DFT results

Hg₂Mg₁₀B₁₈O₃₉ (No. 156) by HSE06 → calculated bandgap energy 5.00 eV
TaPd6Al (P4/mmm) by r2SCAN → ρ_calc 11.83 g/cm3, E_compound − E_competing phases -9 meV/atom, cohesive energy 5.11 eV atom⁻¹, Fermi-level density of states 0.13 per eV per atom
Zn₂Cu₃SbO₆ (No. 12) by the study of doping limits (r2SCAN, against HSE06's band edges) → p-type doping limit above the VBM -0.24 eV, n-type pinning energy below the CBM -0.02 eV
Sc₄KAs₃Te₂ (No. 166) by r2SCAN → modulus of elasticity in shear 38 GPa, Young's modulus (Y) 93 GPa
Ti₃Lu₂O₇S₂ (No. 11) by HSE06 → calculated E_g (direct) 1.87 eV, calculated band gap with SOC 1.81 eV, ρ_calc 5.07 g/cm3, E_compound − E_competing phases 25 meV/atom
calcium ferrite-type Al₂CaO₄ (No. 62) by HSEsol → calculated bandgap energy 6.69 eV
RuMn₅N₂ (No. 65) by r2SCAN → modulus of elasticity in shear 89 GPa, Young's modulus (Y) 221 GPa
TaLa₃Se₃S₄ (No. 173) by r2SCAN → compression modulus 53 GPa
Y3Zr2Sn2Bi (Cmcm) by r2SCAN → calculated bandgap energy 0.00 eV
SnHf₃N₂ (No. 187) by r2SCAN → cell volume per atom 14.8 Å³ per atom
AlCo₄FeMnSi (No. 123) by r2SCAN → ρ_calc 7.51 g/cm3, E_compound − E_competing phases 10 meV/atom, cohesive energy 4.81 eV atom⁻¹, Fermi-level density of states 0.24 per eV per atom
TiAl₂O₅ (No. 15), Fᵢ center by the study of a defect (r2SCAN, against HSE06's band edges) → ΔH_f of the defect at E_F = E_VBM + E_g/2 in its most favorable growth limit 3.91 eV, F_i formation energy (E_F at midgap, elemental F reference) 0.95 eV
Sc7Al (P-3m1) by r2SCAN (remark: the magnetic order is undecided) → largest atom-resolved magnetic moment 0.40 μB, μ_0M_s 0.12 T, Fermi-level spin polarization magnitude 9 %, E(lowest non-FM order) − E(FM) 3 meV per magnetic atom
Sc2WAl3 (P4/mmm) by r2SCAN (remark: the magnetic order is undecided) → magnetic moment 0.05 μB/atom
Co2NS4 (Pca21) by r2SCAN+rVV10 → formation energy -0.41 eV atom⁻¹
Sn₂RuEr₂SiTe (No. 129) by r2SCAN → formation energy -0.87 eV atom⁻¹
IrSnTe (No. 14) by G₀W₀@r2SCAN (with r2SCAN's spin-orbit coupling added) → calculated min. direct gap (G0W0, incl. SOC) 1.11 eV, calculated energy difference between the lowest direct and fundamental quasiparticle gaps (G₀W₀ including spin–orbit coupling) 0.28 eV
V₂Mg₂O₇ (No. 14) by r2SCAN → formation energy -2.76 eV atom⁻¹; vs experiment: V2Mg2O7 (triclinic, P-1): formation enthalpy = -2835.9 kJ/mol (298 K)
Ta (No. 213) by r2SCAN → compression modulus 196 GPa; vs experiment: Ta (Im-3m): bulk modulus = 200 GPa (298 K, isothermal)
ordered Sr₀.₅Ca₀.₅YSc₂GaSiS₂ (No. 11) by r2SCAN → cell volume per atom 21.0 Å³ per atom
Bi2Zn3B7N7 (P3) by r2SCAN → ρ_calc 3.12 g/cm3
ordered In₀.₂₅Al₀.₇₅N (No. 31) by r2SCAN → modulus of elasticity in shear 109 GPa, Young's modulus (Y) 275 GPa
Nb₂Se (No. 129) by vdW-DF-cx → cell volume per atom 18.5 Å³ per atom; vs experiment: Nb2Se (C2/m): volume = 18.51 Å³/atom (diffraction)
Pd₂LaBa (No. 31) by r2SCAN → formation energy -0.70 eV atom⁻¹
Ca3N2 (P-1) by PBEsol → calculated bandgap energy 0.27 eV; vs experiment: Ca3N2 (α, anti-bixbyite, Ia-3): band gap = 1.55 eV
Rb2HfSI4 (P4/mmm), (110) surface, against: water by band alignment in G0W0 (on r2SCAN's bands) (remark: from the mean of two faces 0.8 eV apart; about 1.2 eV less on a face of like energy; a learned potential puts a cut that couldn't be used 0.06 J/m² lower) → G0W0 driving force for oxygen evolution at pH 7 1.93 eV
Ta2NbOs2 (I4/mmm), (110) surface by r2SCAN → surface formation energy 2.61 J/m²
Al4SiC4 (I-42m), (213) surface by r2SCAN (remark: may be polar) → surface formation energy 1.99 J/m²
Lu₂BaS₄ (No. 62) by HSE06 → calculated E_g (direct) 2.60 eV, calculated band gap with SOC 2.58 eV
PdCu₂₄Sr₇O₃₂ (No. 35) by r2SCAN+U → modulus of elasticity in shear 44 GPa, Young's modulus (Y) 113 GPa
TaHf₉TlO₂₁ (No. 2) by r2SCAN → compression modulus 140 GPa
CrNi₈Ge₇Te₈O₄₈ (No. 5) by r2SCAN+U (remark: the magnetic order is undecided) → largest atom-resolved magnetic moment 1.76 μB, μ_0M_s 0.03 T, E(lowest non-FM order) − E(FM) -6 meV per magnetic atom